We ran LDA (VWN) on Ta₂Mo₃ (#166) and found that its DOS within ~0.2 eV of EF is 0.494 states/eV per atom.

In experiments on unstrained SnO2 (P42/mnm), the volume is 11.91 Å³/atom (diffraction). When cassiterite (tin(IV) oxide) (ε_biax = +1.5% in the (001) plane) is calculated with PET-MAD-S 1.6 (machine-learned potential), the atomic volume is 12.3 A^3/atom.

In the lab, unstrained MgS (Fm-3m) shows a volume of 17.61 Å³/atom (diffraction). We ran DFT-PBEsol on rocksalt magnesium monosulfide (#225) (ε_biax = +2% in the (001) plane) and found that its atomic volume is 17.9 A^3/atom.

We ran DFT-PBEsol on Ga₂AlP₃ (#119) and found that its density is 3.551 g/cm^3, its mean distance to the closest neighbouring atom is 2.358 angstrom, its lattice parameter a is 3.853 angstrom, its c is 16.34 angstrom and its average nearest-neighbor distance at the 4-coordinate Ga site is 2.357 angstrom.

When Y2C (R-3m) is measured, the volume is 22.71 Å³/atom (diffraction). When yttrium hypocarbide electride (#166) is calculated with r²SCAN+rVV10, the atomic volume is 22.9 A^3/atom.

We ran PBEsol+SOC on AlBAs₂ (#115) (ε_biax = +1% in the (001) plane) and found that its electron band mass is 0.47 m_0.

In the lab, PtIn2 (Fm-3m) shows a volume of 21.37 Å³/atom (diffraction). When PtIn2 (Fm-3m) is calculated with PET-OMAD-S (machine-learned potential), the atomic volume is 21.6 A^3/atom.

When KYS2 (R-3m) is measured, the band gap is 4.01 eV (doped, band edge in photoluminescence excitation). We ran HSE06@PBE on KYS₂ (#166) and found that its calculated Eg is 3.35 eV.